1. ordered SnSe1.5S0.5, nanosheet: HSE06 electron affinity 5.27 eV
2. ordered Hg0.5Zn0.5Se (11-20) surface in P3m1, slab thickness = 4.1 Å: revPBE electron affinity 3.36 eV
3. In5GaTe5Se, sheet: PBE0@PBE electron affinity 3.68 eV
4. defect stannite ZnIn2Se4 (101) surface, slab thickness = 10.5 Å: GGA-PBE electron affinity 4.72 eV
5. BiSbSeTe2 in R3m, nanosheet, layer count 3: r2SCAN+D3(BJ) (remark: doubtful) electron affinity 4.16 eV
6. MgCd3S2Se2 (010) surface in Cm, slab thickness = 4.2 Å: GGA-PBE electron affinity 3.50 eV
7. Ba2AgSb (110) surface in Fm-3m, slab thickness = 14.8 Å: PBE+D3(BJ) electron affinity 2.15 eV
8. γ-InSe, nanosheet, 1L: LDA electron affinity 4.76 eV; vs observed: InSe (layered, R3m): electron affinity = 4.45 eV (few layers)
9. tetragonal GeO2 (100) surface, slab thickness = 11.1 Å: r²SCAN electron affinity 6.16 eV
10. In2AlN3 (010) surface in Imm2, slab thickness = 5.1 Å: HSE06@PBE electron affinity 4.24 eV
11. Ge2SbBiSe5 in P3m1, nanosheet, 1L: rev-vdW-DF2 (remark: doubtful) electron affinity 4.88 eV
12. ordered Mg0.6Cd0.4O (010) surface in Immm, slab thickness = 4.4 Å: r2SCAN+D3(BJ)-ATM electron affinity 3.02 eV
13. BiAlS3 in P3m1, nanosheet, layer count 2: HSEsol (remark: doubtful) electron affinity 3.41 eV
14. Bi3SbSe2Te4 in Pm, nanosheet, 1L: HSE06@PBE (remark: doubtful) electron affinity 4.18 eV
15. HfSiO4 (100) surface in P-421m, slab thickness = 9.0 Å: revTPSS electron affinity 2.62 eV
16. Ga2AlSb3 in P3m1, (11-20) surface, 4.4 Å film: r²SCAN electron affinity 3.77 eV